Ba2ZrTaO6 (P4/mmm) / LAK / density of electronic states g(E) within roughly 0.2 eV on either side of the Fermi level: 0.192 states/eV per atom
Li2TaNbO6 (C2, monoclinic), -0.5% uniaxial strain along [001] / DFT (PBEsol) / E_strained − E_unstrained: 0.208 meV/atom / uniaxial stress (tension positive): -0.539 GPa
PdNiIn3 (P3m1, trigonal) / DFT (PBEsol) / unit-cell edge length a: 4.439 Å / lattice parameter c: 5.426 Å / ρ: 9.138 g/cc / mean distance to the closest neighbouring atom: 2.680 Å / shortest In–X distance (X in the first shell): 2.644 Å / largest In–ligand distance in the first coordination shell: 3.300 Å
InGa3N4 (Cm, monoclinic), -3% biaxial strain in the (100) plane / DFT (PBE) / volume: 12.4 Å³ per atom
Y3Hf3CoHg2 (Amm2, orthorhombic), -2.4% uniaxial strain along [010] / DFT (PBEsol) / largest Co–ligand distance in the first coordination shell: 2.965 Å / average lateral strain: 0.889 %
Fe2Co3Ni (Cm, monoclinic) / EAM (force field) / Hill-averaged shear modulus G_H: 52.99 GPa / Hill Young's modulus E_H: 144.2 GPa
B2 TiCu, started as P4/mmm / AM05 (remark: doubtful: it includes the strain energy of another functional's geometry) / ΔH_f: -0.03 eV/atom [measured: TiCu (P4/nmm): formation enthalpy -22.2 kJ/mol (powder, calorimetry)]
Sr2ZrSnO6 (I4/m), +2% biaxial strain in the (110) plane / PW91 (remark: doubtful) / effective mass of electrons: 0.49 m_0